According to r2SCAN meta-GGA, SnPbHf2O6 (Amm2, No. 38) (under biaxial strain of +2% in the (010) plane) has a longest Sn–neighbour distance in the first coordination sphere of 2.160 angstrom and an out-of-plane strain normal to (010) of -1.492 %. At the LDA+SOC level, WNbS3Se (P3m1, No. 156) shows a density of electronic states g(E) within roughly 0.2 eV on either side of the Fermi level of 0.457 states/eV per atom. At the r2SCAN+D3(BJ) level, H2SeO4 (P212121) shows a calculated energy gap of 4.23 eV. At the DFT (PBEsol) level, Ni3Ag3Bi2 (Pm, No. 6) (cell parameters taken from Ni3Ag3Sn2) shows a density of electronic states g(E) within roughly 0.2 eV on either side of the Fermi level of 0.465 states/eV per atom. According to GFN1-xTB (tight binding), In2AlP2As (P3m1, No. 156) has a compression modulus of 63 GPa. According to DFT (PBEsol), NiTeSe (P3m1, No. 156) (+2% [0001] uniaxial strain, lateral dimensions fixed) has a density of electronic states g(E) within roughly 0.2 eV on either side of the Fermi level of 0.491 states/eV per atom, an avg. Fermi velocity v_F of 5.420 10⁵ m/s, an E_strain of 1.833 meV/atom and a σ_uniaxial (tensile > 0) of 1.510 GPa. At the PET-OMat-S (machine-learned potential) level, In3Al3P2As4 (Cm, No. 8) shows a compression modulus of 60 GPa. According to DFT (PBEsol), Ba3Zr2SnO9 (Cmmm, No. 65) (remark: doubtful: it includes the strain energy of another functional's geometry) has a ΔE_f of -3.12 eV atom⁻¹. According to HSE06 hybrid DFT, Hf2SSe3 (P3m1) (-1% biaxial strain in the (0001) plane) has a calculated energy gap of 0.79 eV. In the lab, unstrained Hf2SSe3 (alloy, P-3m1) shows a band gap of 1.35 eV (300 K, optical absorption edge). At the DFT (PBEsol) level, Al2PAs (P-4m2, No. 115) (remark: doubtful) shows a CBM effective mass of 0.31 m_0. According to r2SCAN meta-GGA, PdIr3GeSi (Pmma, No. 51) (at 12 GPa) has a calculated energy gap of 0.00 eV. At the HSE06@PBE level, KLiAgI3 (Pmm2, No. 25) shows a calculated minimum direct band gap of 3.667 eV. At the rev-vdW-DF2 level, PdSbI (Pca2_1, No. 29) (under biaxial strain of -3% in the (001) plane) shows a volume per atom of 26.4 Å^3/atom. At the DFT (PBE) level, WTiO4 (P21/c) (-2% uniaxial strain along [100]) shows a volume per atom of 11.1 Å^3/atom. At the DFT (PBE) level, CuGaSSe (Pmm2, No. 25) (under biaxial strain of -2% in the (001) plane) (remark: doubtful: the gap is so narrow that the bands may be crossed or inverted) shows a calculated minimum direct band gap of 0.100 eV. In experiments on unstrained CuGaSSe (I-42d), the optical gap is 1.92 eV (absorption). According to PET-MAD-S 1.6 (machine-learned potential), InAlBi2 (R3m, No. 160) (cell parameters taken from InAlSb2) has a compression modulus of 59 GPa. At the DFT (PBEsol) level, Zn2GeSiN4 (P2_1, No. 4) shows an a-axis lattice constant of 5.345 angstrom, a unit cell dimension b of 5.102 angstrom, a cell parameter along the c axis of 6.329 angstrom, a mass density of 5.532 g/cm³, an avg. NN distance r_NN of 1.842 angstrom and a conventional-cell β of 90.27 °. According to r2SCAN meta-GGA, PdNiGeSi (P4mm, No. 99) (under biaxial strain of -1.6% in the (100) plane) has a density of electronic states g(E) within roughly 0.2 eV on either side of the Fermi level of 0.267 states/eV per atom. At the DFT (PBE) level, SnSi3O8 (C2/m, No. 12) shows an a-axis lattice constant of 8.670 angstrom, a unit cell dimension b of 5.706 angstrom, a cell parameter along the c axis of 4.401 angstrom, a mass density of 5.051 g/cm³, an avg. NN distance r_NN of 1.817 angstrom and a conventional-cell β of 91.73 °. At the r2SCAN meta-GGA level, RbI3 (I4/mmm, No. 139) shows an avg. Fermi velocity v_F of 4.949 10⁵ m/s. According to DFT-LDA, Li3SbO4 (I4/mmm) (+2.4% biaxial strain in the (001) plane, other dimensions held) has a calculated minimum direct band gap of 2.046 eV. According to PET-OMAD-S (machine-learned potential), Hf2ZrMoN4 (P3m1, No. 156) (remark: without LO-TO splitting) has a highest-frequency Γ mode without LO–TO splitting of 512 1/cm. At the DFT-LDA level, VSeTe (P-3m1, No. 164) (remark: doubtful: it includes the strain energy of another functional's geometry) shows a ΔE_f of -0.51 eV atom⁻¹. According to DFT (PBE), LiAlPb2O6 (P4/mmm) has a volume per atom of 14.6 Å^3/atom.